| formula | space group | case | method | volume [Å³ per atom] | measured |
|---|---|---|---|---|---|
| wurtzite gallium arsenide | No. 186 | uniaxially strained by -0.75% along [112̄0] | bond-order (force field) | 22.6 | unstrained GaAs (F-43m): volume 22.59 Å³/atom (diffraction) |
| Hf2SiN4 | Cc | - | PBE | 11.9 | - |
| Ge₇C | No. 12 | - | LDA | 19.6 | - |
| ordered Zr₀.₂₅Ti₀.₇₅O₂ | No. 21 | uniaxially strained by +1% along [001] | rigid-ion Morse (force field) | 12.2 | - |